H2OSi (P21/m, #11) by r2SCAN → formation energy per atom -1.1 eV per atom
Nb3Si (Pnma, #62) by r2SCAN → formation energy per atom -0.4 eV per atom
Ba2RhH5 (I4mm) by r2SCAN → formation energy per atom -0.6 eV per atom
CoO6WZn2 (R3, #146) by r²SCAN+U → formation energy per atom -1.8 eV per atom
Nb5Te4 (I4/m) by r²SCAN+rVV10 → formation energy per atom -0.5 eV per atom
CoO(OH)·H2O (P1, #1), non-spin-polarized by r²SCAN+rVV10 → formation energy per atom -1.2 eV per atom [experimental value: Co(OH)3 (phase not stated): formation enthalpy = -174.6 kcal/mol (298 K)]
Au2Gd2Mn (Immm, #71) by r2SCAN → formation energy per atom -0.6 eV per atom
IrF3 (iridium(III) fluoride) (R-3c, #167), non-spin-polarized by r2SCAN → formation energy per atom -1.5 eV per atom [experimental value: IrF3 (R-3c): formation enthalpy = -1.312 eV/atom (0 K)]